DFT results

cubic O3PbTi, at 2.5 GPa / PBEsol / V/N 11.9 Å³/atom; vs expt.: O3PbTi (P4mm) at ambient pressure: volume 12.66 Å³/atom (90 K, diffraction)
Si6TaTiV (P2, monoclinic) / MACE-MPA-0 (machine-learned potential) / V/N 13.8 Å³/atom
MnSiW2 (Fm-3m, cubic) / MACE-MPA-0 (machine-learned potential) (remark: not the ground state) / V/N 13.7 Å³/atom
Sn5CdO6 (P4mm) / r2SCAN+D3(BJ) / V/N 17.1 Å³/atom
NbO5Ta (P2/m, monoclinic), +0.5% biaxial strain in the (100) plane / r²SCAN / V/N 12.4 Å³/atom
layered Li2MnO3, +1.5% biaxial strain in the (001) plane / MACE-MPA-0 (machine-learned potential) / V/N 8.9 Å³/atom; vs expt.: unstrained Li2MnO3 (C2/m): volume 8.24 Å³/atom (diffraction)
GeN8Si2Sn3 (Pm, monoclinic), -1.5% biaxial strain in the (001) plane / PBE / V/N 13.7 Å³/atom
Hg2SSe (P3m1), +1.2% biaxial strain in the (0001) plane / Stillinger-Weber (force field) / V/N 26.9 Å³/atom